In2AlGaO6 in R3 by PBEsol -> mean electron mass 0.23 m_e
Na2LiS3 in Amm2 by RPBE (remark: doubtful: it includes the strain energy of another functional's geometry) -> energy of formation -0.83 eV/atom
CSi5N8 in I-4, -1.5% uniaxial strain along [001], other dimensions held by PBEsol -> mean distance to the nearest neighbour 1.638 Å, shortest distance from C to its first shell of neighbours 1.521 Å, longest distance from C to its first shell of neighbours 1.521 Å
rhombohedral chromium(III) selenide in R-3, -1.2% biaxial strain in the (0001) plane by PBE -> lattice constant a 6.268 Å, lattice constant c 17.80 Å, density 5.607 g/cm³, mean distance to the nearest neighbour 2.513 Å, shortest distance from Cr to its first shell of neighbours 2.507 Å, longest distance from Cr to its first shell of neighbours 2.565 Å; vs expt.: unstrained Cr2Se3 (M (monoclinic, I2/m), C2/m): density = 5.84 g/cm³ (X-ray density); unstrained Cr2Se3 (R-3): a = 6.25, c = 17.28 Å (diffraction)